DFT results

[PBEsol+U] manganese dioxide in P42nm: harmonic mean of the directional hole effective masses = 1.677 m_e, largest single-site spin moment (m_max) = 3.020 μ_B [experiment: MnO2 (rutile, P42/mnm): ordered moment = 2.34 μB (for Mn, neutron scattering)]
[LDA] Y2AlN3 in P-3m1, 8 GPa (remark: doubtful: the gap is so narrow that the bands may be inverted): harmonic mean of the directional hole effective masses = 0.408 m_e
[GGA-PBEsol] La2ScAlO6 in I4/m, +3% biaxial (001) strain at constant perpendicular cell length (remark: doubtful): harmonic mean of the directional hole effective masses = 1.013 m_e
[GGA-PBEsol] Rb4PdPtC4 in C2/m (remark: doubtful): harmonic mean of the directional hole effective masses = 0.531 m_e
[r²SCAN] Ga2TeSe in P3m1: harmonic mean of the directional hole effective masses = 0.285 m_e
[PBEsol+D3(BJ)] In3GaSe2S2 in P3m1: harmonic mean of the directional hole effective masses = 0.167 m_e
[mBJ] Cd2Zn3S5 in R3m, -3% biaxial strain in the (11-20) plane: harmonic mean of the directional hole effective masses = 0.744 m_e
[PBE+D3(BJ)] Ga6Se5S in Cm: harmonic mean of the directional hole effective masses = 0.238 m_e